Calculated properties

1. CdO₆STi (#149): DFT-HSE06 lowest optical phonon frequency at Γ (imaginary shown as negative) 93.76 cm⁻¹
2. Ti2N (Pmmn), on the lattice of Mo2N: DFT-HSE06 theoretical bandgap energy 0.00 eV
3. AlGa₃P₂Sb₂ (#160): DFT (LDA) lowest optical phonon frequency at Γ (imaginary shown as negative) 38.97 cm⁻¹
4. CMo (#63), under 4 GPa pressure: DFT-PBEsol mean atomic volume 10.6 Å³/atom
5. Li₂Ni₃Ti (#123), same cell size and shape as TiNi₃Zn₂: DFT-r2SCAN electronic density of states near the Fermi level (within about 0.2 eV) 0.682 states/eV per atom, direction-averaged Drude plasma frequency 4.429 eV, ħω_p,ab 4.133 eV, unscreened plasma frequency along c 4.967 eV, orientationally averaged ρλ figure of merit 10.04 10⁻¹⁶ Ω m², basal-plane ρλ 10.18 10⁻¹⁶ Ω m²
6. Al₃As₂Sb (#44), +1.5% biaxial strain parallel to (010): DFT-r2SCAN E_strained − E_unstrained 4.973 meV atom⁻¹, mean biaxial stress (tension positive) 2.103 GPa
7. GeScTe₃ (#162): PET-OMat-S+D3(BJ) (machine-learned potential) lowest optical phonon frequency at Γ (imaginary shown as negative) 51.29 cm⁻¹
8. ZnCdSn2P3As (P1), +1% biaxial strain in the (001) plane: DFT-HSE06 theoretical bandgap energy 1.06 eV
9. In3Ga2P2Sb3 (C2), +1.6% biaxial strain in the (010) plane, other dimensions held: DFT-r2SCAN E_strained − E_unstrained 5.593 meV atom⁻¹, mean biaxial stress (tension positive) 1.888 GPa
10. Sn4STe3 (C2/m): r2SCAN+rVV10 ΔEf -0.31 eV/atom
11. FeNiPd (#107): MACE-MPA-0 (machine-learned potential) bulk modulus B0 169 GPa
12. Cd₆S₃Se₂Te (#12): PET-MAD-S 1.6 (machine-learned potential) (remark: without LO-TO splitting) ω_max(Γ) 231 cm⁻¹
13. Al₂N₃Sc (#119), under uniaxial strain of +2% in the [001] direction: DFT-HSE06 theoretical bandgap energy 3.58 eV
14. Al₂Ti₅ (#12): HISS theoretical bandgap energy 0.00 eV
15. Bi4O7 (P-1), -3% biaxial strain in the (100) plane: DFT-r2SCAN mean atomic volume 15.0 Å³/atom [experiment: unstrained Bi4O7 (P-1): volume = 15.47 Å³/atom (diffraction)]
16. CaInMg (#129), under 4 GPa pressure: PET-OMat-S (machine-learned potential) mean atomic volume 25.6 Å³/atom
17. GeN₂Sn (#122): WC electronic density of states near the Fermi level (within about 0.2 eV) 0.067 states/eV per atom
18. Gd₃MoO₆ (#148): M06-SX (remark: doubtful) maximum local spin moment 6.888 μB
19. Sr2Ag (I4/mmm), on the lattice of Ba2Ag: DFT-PBEsol average vF 3.948 10⁵ m/s, direction-averaged Drude plasma frequency 3.997 eV, ħω_p,ab 3.881 eV, unscreened plasma frequency along c 4.221 eV, orientationally averaged ρλ figure of merit 16.60 10⁻¹⁶ Ω m², basal-plane ρλ 16.88 10⁻¹⁶ Ω m²
20. HfTiN2S (I4mm), -1% biaxial strain in the (001) plane: PET-OMAD-S (machine-learned potential) lowest optical phonon frequency at Γ (imaginary shown as negative) 52.20 cm⁻¹
21. SSe₄Zn₅ (#160), +1.2% biaxial strain parallel to (112̄0): DFT-r2SCAN (remark: without LO-TO splitting) ω_max(Γ) 310 cm⁻¹
22. AgCu₂FrSeTe (#12), superlattice with 2/2 periodicity: DFT-PBEsol mean atomic volume 33.0 Å³/atom
23. CrAu2 (Fmmm): DFT-PBEsol mean atomic volume 15.9 Å³/atom
24. B3 AlP: r2SCANh theoretical bandgap energy 2.40 eV [experiment: band gap = 2.45 eV (300 K)]